DFT results

Compound	Space group	Case	expt.	Theory	Remark	Result
γ′-GaSe	R-3m	-	GaSe (hexagonal layered): smallest direct gap = 2.2 eV	HSE12s	-	calculated smallest direct gap 1.810 eV
Co2Ge3	-	(010) surface slab, slab thickness of about 10 Å	-	r²SCAN	-	electronic DOS in a window of about ±0.2 eV centered on the Fermi energy 0.430 states/eV per atom
AgPt5	P4/mmm	neutral Pt monovacancy (site 1 of 3), supercell of 24 atoms, under platinum-rich conditions	-	r2SCAN+SOC	doubtful: it includes the strain energy of another functional's geometry	ΔEf 0.6 eV
ordered Ga0.6Al0.4P0.4As0.6	Cm	Zn substitutional on Al (site 2 of 2), substitution level 1/6	-	HSE06	-	calculated widest gap in the density of states around EF 1.929 eV; calculated HOMO-LUMO gap 0.000 eV
ordered PbZr0.5Ti0.5O3	R3m	Ta substitutional on Ti, substitution level 1/4	-	HSE06	doubtful: it includes the strain energy of another functional's geometry	energy of substitution 1.7 eV
AuGa2Mg2	C2/m	Cu substitutional on Au, substitution level 1/6	-	PBEsol	-	energy of substitution 0.9 eV
O8Si3Ti	P3	-	-	TASK	-	calculated widest gap in the density of states around EF 5.297 eV; calculated HOMO-LUMO gap 5.297 eV
Au6In3Sb2	P2_1/c	-	-	PBEsol	-	volume per atom 21 Å3/atom
InAl5Sb6	Pm	neutral Sb-on-Al antisite (site 5 of 5), 24-atom cell, from the pure elements	-	PBEsol	-	ΔEf 1.6 eV
PtNi3CuAl3	P4mm	-	-	LDA	-	electronic DOS in a window of about ±0.4 eV centered on the Fermi energy 0.420 states/eV per atom
Na5MoNO4	Cmcm	As substituting for N, 1 in 4	-	r2SCAN+D3(BJ)-ATM	-	energy of substitution 1.1 eV
pyrochlore Gd2O7Sn2	-	Zr substitutional on Gd, substitution level 1/8	undoped Gd2O7Sn2 (Fd-3m): band gap = 4.9 eV (experimental value quoted from Pei et al.)	r²SCAN	-	calculated widest gap in the density of states around EF 3.524 eV; calculated HOMO-LUMO gap 0.000 eV
TiZn6Zr5(010) surface	Cmmm	6.9 Å thin film	-	PBEsol	-	E_vac − EF 4.1 eV
ordered InP0.2As0.8	Imm2	-	-	PBEsol	-	lowest ω_opt(Γ) (< 0 if imaginary) 44.23 cm^-1
Ca2NiRh3	R-3m	Co substitutional on Ni, substitution level 1/4	-	r²SCAN	-	electronic DOS in a window of about ±0.4 eV centered on the Fermi energy 0.761 states/eV per atom; spin polarization ratio near the Fermi energy -24.16 %; net spin magnetic moment per cell 5.208 Bohr magnetons; highest spin magnetic moment among all atomic sites 1.970 Bohr magnetons
CrPd3Cu3	-	(0001) film, about 11 Å thick (on the ordered crystal's own axes), with Ti for the outermost Cr	-	r²SCAN	-	net magnetic moment μ 0.3 Bohr magnetons per atom